DFT results

With r²SCAN, we obtain for Sr2AgSn3 (Fmmm) a volume per atom of 31.0 Å³ per atom.

Calculations on YPd2Ga (R-3m) with r²SCAN yield a width of the hyperbolic region of 0.00 eV and an average interband dielectric loss factor ε″ over the 800–2500 nm band of 14.

With r²SCAN+U, we obtain for CaTi4O8 (C2/m, no. 12) a magnetic moment per atom of 0.15 μ_B/atom.

With HSE06, we obtain for La2Ni3PtP4 (P-4m2, no. 115) a calculated electronic band gap of 0.00 eV.

Calculations on V3Fe4Al (Pmmm, no. 47) with r²SCAN yield a normalized volume derivative of the magnetic moment, (V/M)(dM/dV) of 2.87 and a bulk modulus B of 88.6 GPa.

Calculations on MgPd8Zn2 (C2/m, no. 12) with r²SCAN yield a first-neighbor distance r(Pd–Zn) of 2.59 angstrom and a first-neighbor distance r(Mg–Pd) of 2.66 angstrom.

With r²SCAN, we obtain for W7Mo (Im-3m, no. 229) a Bader volume averaged over W sites of 16.1 Å^3 and a Bader volume averaged over Mo sites of 14.7 Å^3.

Calculations on Ni6RuPt5 (Immm, no. 71) with r²SCAN yield a site-resolved magnetic moment (Ru) of 1.61 μ_B.

Calculations on NaErCl4 (P2/c, no. 13) with r²SCAN+rVV10 yield a stiffness matrix element C46 of -0.9 GPa.

Calculations on dolomite-type SrSn(BO3)2 (R-3) with r²SCAN yield a stiffness matrix element C15 of -16.5 GPa.

Calculations on cadmium metasilicate (CdSiO3) (C2/c, no. 15) with r²SCAN yield a hole eff. mass (12° from ab-plane normal) of 2.7 mₑ, an effective mass of holes at 12° to the a-axis of 4.5 mₑ and a m*h,b of 5.2 mₑ.

Calculations on Mg6Rh5Au (Cmmm, no. 65) with r²SCAN yield a bare conduction-electron plasma energy Ep of 5.37 eV, a lowest bare plasma energy over all polarisations of 4.97 eV, a position of the lowest plasmon resonance of 15.03 eV, a Q_LSP (−ε′/ε″) at 633 nm of 0.58, a solar-weighted absorptance of an optically thick sample of 34 % and a fraction of daylight transmitted by a 10-nm-thick film of 31 %.

With r²SCAN, we obtain for LaNiSb (P-6m2) an antimony 5s occupation number per atom of 1.5, an EF-referenced center of mass of the occupied Sb 5s partial DOS of -9.71 eV, an antimony 5p occupation number per atom of 3.7 and an EF-referenced center of mass of the occupied Sb 5p partial DOS of -3.02 eV.

Calculations on Ca2AgBiS4 (Fmm2, no. 42) with r²SCAN + SOC yield a valence-band spin splitting of 24 meV, a k-linear spin-splitting coefficient of the valence band of 0.55 eV Å, a spin-orbit-induced spin splitting in the conduction band of 310 meV and a coefficient α of the linear-in-k spin splitting in the conduction band of 3.2 eV Å.

With r²SCAN+rVV10, we obtain for C10H16Cl4CoN6O2 (C2/c, no. 15) a volume per atom of 10.4 Å³ per atom.

Calculations on C8H16N2O2S2 (P2_1/c, no. 14) with r²SCAN+rVV10 yield an EFG Vzz (O) of -15.3 ×10²¹ V/m², an asymmetry parameter η of the O EFG tensor of 0.97, an absolute value of eQV_zz/h at the oxygen nucleus of 9.50 MHz, a highest-frequency O NQR line of 2.53 MHz, an EFG Vzz (N) of -5.18 ×10²¹ V/m² and an asymmetry parameter η of the N EFG tensor of 0.42.

Calculations on barite-type barium selenate with r²SCAN yield an Eg (r2SCAN, no SOC) of 4.88 eV.

With r²SCAN shifted to the HSE06 gap, we obtain for Bi3O3(PO4) (C2/m) an optical absorption edge at 1 μm⁻¹ (direct transitions only) of 3.74 eV, a calculated optical absorption onset relative to Eg of 0.21 eV, an optical absorption edge at 10 μm⁻¹ (direct transitions only) of 4.91 eV, a direct-transition absorption coefficient α(589 nm) of 0.00 per μm and an ideal solar cell efficiency for a 0.5 μm thick absorber with direct absorption only of 0.4 %.

With r²SCAN+rVV10, we obtain for MnSbO2At (P2_1/m, no. 11) a largest local spin moment inside an integration sphere of 4.04 μ_B.

Calculations on beta-silver(I) iodate with r²SCAN+rVV10 yield a volume per atom of 14.6 Å³ per atom. In experiments on AgIO3 (Pca21), the volume is 15.94 Å³/atom (diffraction).

Calculations on PtAsS (P2_13, no. 198) with r²SCAN yield a lightness (L*) of 66, an a* (CIELAB colour) of -6, a b* of -6 and a metric chroma C*ab of 8.

Calculations on CrAl6 (Cmcm, no. 63) with r²SCAN yield a normalized volume derivative of the magnetic moment, (V/M)(dM/dV) of 3.52 and a bulk modulus B of 91.2 GPa.

With r²SCAN, we obtain for RhPt7Bi2Sb2 (I4/mmm, no. 139) a rhodium 4d occupation number per atom of 8.2, an EF-referenced center of mass of the occupied Rh 4d partial DOS of -2.76 eV, a platinum 5d occupation number per atom of 9.0, an EF-referenced center of mass of the occupied Pt 5d partial DOS of -3.56 eV, a bismuth 6s occupation number per atom of 1.9 and an EF-referenced center of mass of the occupied Bi 6s partial DOS of -11.09 eV.

With r²SCAN, we obtain for Y8In2Ga (C2/m, no. 12) a Fermi-level DOS projected onto Y 4d orbitals (per eV per Y atom) of 1.00, a Fermi-level DOS projected onto In 5s orbitals (per eV per In atom) of 0.015, a Fermi-level DOS projected onto In 5p orbitals (per eV per In atom) of 0.25, a Fermi-level DOS projected onto Ga 4s orbitals (per eV per Ga atom) of 0.016 and a Fermi-level DOS projected onto Ga 4p orbitals (per eV per Ga atom) of 0.37.

With r²SCAN, we obtain for barium sulphite (BaSO3) (P2_1/m, no. 11) a first-neighbor distance r(S–O) of 1.53 angstrom and a first-neighbor distance r(Ba–O) of 2.79 angstrom.

Calculations on ruthenia (RuO2) (P4_2/mnm, no. 136) with r²SCAN yield a lightness (L*) of 66, an a* (CIELAB colour) of 7, a b* of 19 and a metric chroma C*ab of 21.

With r²SCAN, we obtain for HfTa3B4 (Pmm2, no. 25) an interband part of Im ε(ω) at a photon energy of 0.5 eV of 30, an interband part of Im ε(ω) at a photon energy of 0.75 eV of 25, an interband part of Im ε(ω) at a photon energy of 1 eV of 28, an interband part of Im ε(ω) at a photon energy of 1.25 eV of 29, an interband part of Im ε(ω) at a photon energy of 1.5 eV of 27 and an interband part of Im ε(ω) at a photon energy of 2 eV of 20.

With r²SCAN, we obtain for MgFeSb (P4/nmm, no. 129) a volume per atom of 19.4 Å³ per atom.

With r²SCAN+rVV10, we obtain for C14H16Ag2F6N6O8S2 (C2/m, no. 12) a VB1–VB2 splitting of 0.02 eV.

With r²SCAN, we obtain for NbPd2Zn (P4/mmm, no. 123) a shear elastic modulus of 74.3 GPa, a Young's modulus of 196 GPa, a Poisson's ratio of 0.32, a density ρ of 10.3 g/cc, a bulk modulus B of 183 GPa and an A^U of 0.92.

Calculations on Na3MnNp2N6 (C2/m, no. 12) with r²SCAN shifted to the HSE06 gap yield a n(589 nm) nearly ⊥ ab of 2.27, an index of refraction for b-polarized light (589 nm) of 2.90 and a refractive index at 589 nm in a direction 8° from the a axis of 3.36.

Calculations on Zn2Cr5(PO4)6 (P-1, no. 2) with r²SCAN+U yield a bandgap pressure coefficient αP of -19.8 meV/GPa, a calculated derivative of the band gap with respect to ln V of 2.84 eV, a calculated direct band gap deformation potential ∂Eg,dir/∂ln V of 2.84 eV, a normalized volume derivative of the magnetic moment, (V/M)(dM/dV) of 0.12 and a bulk modulus B of 144 GPa.